crystal  symmetry  system  method  remark  result  measured
PtSeO4  Cmcm  -  PBEsol+U  -  volume per atom 12 Å³ per atom  -
orthorhombic Nb3W3Mo2  Cmm2, #35  -  GGA-PBEsol  -  mean density of states in a window of roughly ±0.2 eV centred on EF 0.571 states/eV per atom  -
cubic TiTaCr4  F-43m, #216  -  rev-vdW-DF2  doubtful: it includes the strain energy of another functional's geometry  ΔHf -0.1 eV atom⁻¹  -
monoclinic MoSn3S6Se2  C2/m, #12  -  SCAN+rVV10  doubtful: it includes the strain energy of another functional's geometry  ΔHf -0.4 eV atom⁻¹  -
hexagonal dicobalt boride (Co2B)  P63/mmc, #194  -  MACE-MPA-0 (machine-learned potential)  -  volume per atom 9 Å³ per atom  Co2B (I4/mcm): volume 8.85 Å³/atom (diffraction)
orthorhombic CoNi5  Cmmm, #65  -  GGA-PBEsol  -  mean density of states in a window of roughly ±0.2 eV centred on EF 1.374 states/eV per atom; spin polarization near the Fermi level -77.58 %; maximum site-projected spin moment 1.713 μ_B  -
orthorhombic Ba3Ni  Cmmm, #65  -  r2SCAN+rVV10  -  volume per atom 48 Å³ per atom  -
monoclinic Ba3Li3CdAu4  Cm, #8  in the Ba3Mg3CdAu4 lattice  r2SCAN meta-GGA  -  mean density of states in a window of roughly ±0.4 eV centred on EF 0.506 states/eV per atom  -
tetragonal Ga5N4P  I-4m2, #119  +1% (001) biaxial strain  SevenNet-0 (machine-learned potential)  -  energy relative to the unstrained structure 1.283 meV per atom; avg. in-plane stress (+ = tension) 1.519 GPa  -
rhombohedral GeCl3  R-3, #148  -  HSE06+D3  -  volume per atom 33 Å³ per atom  -
triclinic C6H5BrN2  P-1, #2  -  r2SCAN+D3(BJ)  -  volume per atom 12 Å³ per atom  -
cubic Pt7In  Fm-3m, #225  -  HSE06 hybrid DFT  -  ΔHf -0.3 eV atom⁻¹  -